{"formula": "Ba₂ZrTiO₆ (barium zirconium titanium oxide)", "sg": "Pmm2, #25", "xc": "GGA-PBE", "calculated density [g/cc]": 5.934, "mean nearest-neighbor separation [Å]": 2.150, "lattice parameter a [Å]": 4.137, "b-axis lattice constant [Å]": 8.173, "average Ba-site bond length (4 nearest neighbors) [Å]": 2.855}
{"formula": "cubic Na₃SbSe₄", "case": "(001) in-plane biaxial strain of +2.4%", "xc": "GGA-PBE", "calculated density [g/cc]": 3.789, "mean nearest-neighbor separation [Å]": 2.751, "shortest bond length from Sb to its first coordination sphere [Å]": 2.523, "maximum first-shell bond length around antimony [Å]": 2.523, "ε⊥ (normal to the (001) plane) [%]": -1.772}
{"formula": "Al₄Ga₃As₇ (aluminum gallium arsenide)", "sg": "R3m, #160", "case": "ordered R3m structure with 43% unlike-atom pairs", "xc": "GGA-PBE", "calculated density [g/cc]": 4.224, "mean nearest-neighbor separation [Å]": 2.483, "lattice parameter a [Å]": 4.059, "c-axis length [Å]": 69.56}
{"formula": "Ni3Os", "sg": "I4/mmm", "xc": "GGA-PBE", "calculated density [g/cc]": 13.04, "mean nearest-neighbor separation [Å]": 2.543, "lattice parameter a [Å]": 3.596, "c-axis length [Å]": 7.212, "average Os-site bond length (12 nearest neighbors) [Å]": 2.545}
{"formula": "ordered Sn₀.₅Si₀.₅Pb₄", "sg": "Cm, #8", "xc": "GGA-PBEsol", "calculated density [g/cc]": 7.874, "mean nearest-neighbor separation [Å]": 2.853, "lattice parameter a [Å]": 15.73, "b-axis lattice constant [Å]": 4.733, "c-axis length [Å]": 11.67, "angle β between the conventional lattice vectors a and c [deg]": 118.9}
{"formula": "TaAl intermetallic", "sg": "P4/mmm, #123", "xc": "GGA-PBE", "calculated density [g/cc]": 10.26, "mean nearest-neighbor separation [Å]": 2.831, "lattice parameter a [Å]": 2.831, "c-axis length [Å]": 4.198, "average Ta-site bond length (12 nearest neighbors) [Å]": 2.877}
{"formula": "VSSe", "sg": "P3m1", "xc": "PBE+D3(BJ)", "calculated density [g/cc]": 5.152, "mean nearest-neighbor separation [Å]": 2.394, "lattice parameter a [Å]": 3.218, "c-axis length [Å]": 23.29, "average V-site bond length (6 nearest neighbors) [Å]": 2.407}
{"formula": "TlSrLaWO₆", "sg": "F4̄3m, #216", "xc": "GGA-PBE", "calculated density [g/cc]": 7.332, "mean nearest-neighbor separation [Å]": 2.209, "lattice parameter a [Å]": 8.635, "average Tl-site bond length (12 nearest neighbors) [Å]": 3.061}
{"formula": "Sr₂SnTiO₆ (strontium tin titanium oxide)", "sg": "Pmm2, #25", "xc": "r2SCAN meta-GGA", "calculated density [g/cc]": 5.691, "mean nearest-neighbor separation [Å]": 2.107, "lattice parameter a [Å]": 3.997, "b-axis lattice constant [Å]": 7.957, "c-axis length [Å]": 4.017, "average Sn-site bond length (6 nearest neighbors) [Å]": 2.021}
{"formula": "LaN₃O₉", "sg": "C222₁, #20", "xc": "GGA-PBEsol", "calculated density [g/cc]": 2.549, "mean nearest-neighbor separation [Å]": 1.393, "lattice parameter a [Å]": 10.55, "b-axis lattice constant [Å]": 11.67, "c-axis length [Å]": 6.878, "average N-site bond length (4 nearest neighbors) [Å]": 1.561}
{"formula": "InAl₂P₃ (indium aluminum phosphide)", "sg": "R3, #146", "xc": "GGA-PBE", "calculated density [g/cc]": 3.213, "mean nearest-neighbor separation [Å]": 2.409, "lattice parameter a [Å]": 6.903, "c-axis length [Å]": 19.66, "average Al-site bond length (4 nearest neighbors) [Å]": 2.403}
{"formula": "Y₃GaN₄ (yttrium gallium nitride)", "sg": "R3̄m, #166", "xc": "DFT-LDA", "calculated density [g/cc]": 6.383, "mean nearest-neighbor separation [Å]": 2.319, "lattice parameter a [Å]": 3.339, "c-axis length [Å]": 31.72, "average Ga-site bond length (6 nearest neighbors) [Å]": 2.235}
{"formula": "RhCo4Al7", "sg": "Pmmm", "xc": "GGA-PBE", "calculated density [g/cc]": 4.887, "mean nearest-neighbor separation [Å]": 2.426, "lattice parameter a [Å]": 4.166, "b-axis lattice constant [Å]": 5.296, "c-axis length [Å]": 8.125, "average Rh-site bond length (10 nearest neighbors) [Å]": 2.673}
{"formula": "Zn₂HfSiO₆", "sg": "R3, #146", "xc": "GGA-PBE", "calculated density [g/cc]": 6.807, "mean nearest-neighbor separation [Å]": 1.891, "lattice parameter a [Å]": 5.148, "c-axis length [Å]": 13.82, "average Hf-site bond length (6 nearest neighbors) [Å]": 2.094}
{"formula": "NiCu7", "sg": "Fm-3m", "case": "+1% biaxial strain in the (001) plane", "xc": "GGA-PBEsol", "calculated density [g/cc]": 9.287, "mean nearest-neighbor separation [Å]": 2.506, "shortest bond length from Cu to its first coordination sphere [Å]": 2.506, "maximum first-shell bond length around copper [Å]": 2.536, "ε⊥ (normal to the (001) plane) [%]": -1.438}
{"formula": "zinc-blende AlAs", "sg": "F4̄3m, #216", "case": "(001) in-plane biaxial strain of +0.75%", "xc": "GGA-PBE", "calculated density [g/cc]": 3.566, "mean nearest-neighbor separation [Å]": 2.489, "shortest bond length from As to its first coordination sphere [Å]": 2.489, "maximum first-shell bond length around arsenic [Å]": 2.489, "ε⊥ (normal to the (001) plane) [%]": -0.713, "measured": "unstrained AlAs (cubic, F-43m): density = 3.76 g/cm³ (300 K)"}
{"formula": "PdCu3InBi", "sg": "P-6m2", "xc": "r2SCAN meta-GGA", "calculated density [g/cc]": 10.06, "mean nearest-neighbor separation [Å]": 2.602, "lattice parameter a [Å]": 4.581, "c-axis length [Å]": 5.639, "average Pd-site bond length (11 nearest neighbors) [Å]": 2.832}
{"formula": "VGeSi", "sg": "I4mm, #107", "xc": "GGA-PBE", "calculated density [g/cc]": 6.038, "mean nearest-neighbor separation [Å]": 2.608, "lattice parameter a [Å]": 3.218, "c-axis length [Å]": 8.055, "average V-site bond length (10 nearest neighbors) [Å]": 2.644}
{"formula": "Lu2CdS4", "sg": "Fd-3m", "case": "+1.6% biaxial strain in the (001) plane", "xc": "r2SCAN meta-GGA", "calculated density [g/cc]": 5.716, "mean nearest-neighbor separation [Å]": 2.600, "shortest bond length from Lu to its first coordination sphere [Å]": 2.677, "maximum first-shell bond length around lutetium [Å]": 2.697, "ε⊥ (normal to the (001) plane) [%]": -2.135, "measured": "unstrained Lu2CdS4 (spinel, Fd-3m): density = 5.85 g/cm³"}
{"formula": "Sc₃SbTe₆", "sg": "R3m, #160", "xc": "r2SCAN+D3(BJ)", "calculated density [g/cc]": 5.542, "mean nearest-neighbor separation [Å]": 2.900, "lattice parameter a [Å]": 4.160, "c-axis length [Å]": 61.30, "average Sc-site bond length (6 nearest neighbors) [Å]": 2.943}
{"formula": "Tl₄AgScH₈ (thallium silver scandium hydride)", "sg": "Cmmm, #65", "xc": "GGA-PBE", "calculated density [g/cc]": 6.679, "mean nearest-neighbor separation [Å]": 2.082, "lattice parameter a [Å]": 7.309, "b-axis lattice constant [Å]": 8.456, "c-axis length [Å]": 7.871, "average Sc-site bond length (4 nearest neighbors) [Å]": 1.982}
{"formula": "CuInBr₄ (copper indium bromide)", "sg": "P2/m, #10", "xc": "PBE+D3(BJ)", "calculated density [g/cc]": 5.185, "mean nearest-neighbor separation [Å]": 2.670, "lattice parameter a [Å]": 6.155, "b-axis lattice constant [Å]": 3.889, "c-axis length [Å]": 6.662, "angle β between the conventional lattice vectors a and c [deg]": 90.44}
{"formula": "ordered Cd₀.₁₂₅Mg₀.₈₇₅", "sg": "P6̄m2, #187", "xc": "GGA-PBEsol", "calculated density [g/cc]": 2.678, "mean nearest-neighbor separation [Å]": 3.128, "lattice parameter a [Å]": 6.295, "c-axis length [Å]": 5.105, "average Cd-site bond length (12 nearest neighbors) [Å]": 3.137}
{"formula": "HfZrAlN3", "sg": "P3m1", "xc": "r2SCAN meta-GGA", "calculated density [g/cc]": 8.722, "mean nearest-neighbor separation [Å]": 2.146, "lattice parameter a [Å]": 3.100, "c-axis length [Å]": 7.750, "average Al-site bond length (6 nearest neighbors) [Å]": 2.109}
{"formula": "Sc2O3", "sg": "P-3m1", "xc": "GGA-PBEsol", "calculated density [g/cc]": 4.215, "mean nearest-neighbor separation [Å]": 2.097, "lattice parameter a [Å]": 3.362, "c-axis length [Å]": 5.550, "minimum pair distance r_min around Sc sites [Å]": 2.025, "measured": "Sc2O3 (cubic, Ia-3): density = 3.841 g/cm³ (theoretical density)"}
{"formula": "K₂NaCl₃ (potassium sodium chloride)", "sg": "P3̄m1, #164", "case": "ordered P3̄m1 structure with 17% unlike-atom pairs", "xc": "GGA-PBE", "calculated density [g/cc]": 1.974, "mean nearest-neighbor separation [Å]": 3.062, "lattice parameter a [Å]": 4.338, "c-axis length [Å]": 21.43}
{"formula": "ordered SnS₀.₅Se₀.₅", "sg": "Amm2, #38", "xc": "rVV10", "calculated density [g/cc]": 5.394, "mean nearest-neighbor separation [Å]": 2.694, "lattice parameter a [Å]": 4.266, "b-axis lattice constant [Å]": 4.244, "c-axis length [Å]": 11.85, "average Sn-site bond length (5 nearest neighbors) [Å]": 2.952}
{"formula": "KFe2Sb2", "sg": "I4/mmm", "xc": "GGA-PBEsol", "calculated density [g/cc]": 5.884, "mean nearest-neighbor separation [Å]": 2.739, "lattice parameter a [Å]": 3.523, "c-axis length [Å]": 17.93, "average Sb-site bond length (4 nearest neighbors) [Å]": 2.594}
{"formula": "V₃S₄ (vanadium sulfide)", "sg": "C2/m, #12", "case": "AFM, alternating (010) planes", "xc": "GGA-PBE", "calculated density [g/cc]": 4.280, "mean nearest-neighbor separation [Å]": 2.361}
{"formula": "periclase (MgO)", "xc": "GGA-PBEsol", "calculated density [g/cc]": 3.576, "mean nearest-neighbor separation [Å]": 2.107, "lattice parameter a [Å]": 4.215, "average Mg-site bond length (6 nearest neighbors) [Å]": 2.107, "measured": "density = 3.58 g/cm³ (periclase, 298 K), a = 4.2 Å (rock salt, powder XRD)"}
{"formula": "HfZrTa2S8", "sg": "P2/m", "xc": "PBE+D3(BJ)", "calculated density [g/cc]": 6.156, "mean nearest-neighbor separation [Å]": 2.502, "lattice parameter a [Å]": 6.008, "b-axis lattice constant [Å]": 3.470, "c-axis length [Å]": 11.49, "angle β between the conventional lattice vectors a and c [deg]": 90.02}
{"formula": "ordered Hf₀.₅Zr₀.₅W₂", "sg": "F4̄3m, #216", "case": "(001) in-plane biaxial strain of +3%", "xc": "GGA-PBE", "calculated density [g/cc]": 14.56, "mean nearest-neighbor separation [Å]": 2.835, "shortest bond length from W to its first coordination sphere [Å]": 2.700, "maximum first-shell bond length around tungsten [Å]": 2.783, "ε⊥ (normal to the (001) plane) [%]": -3.015}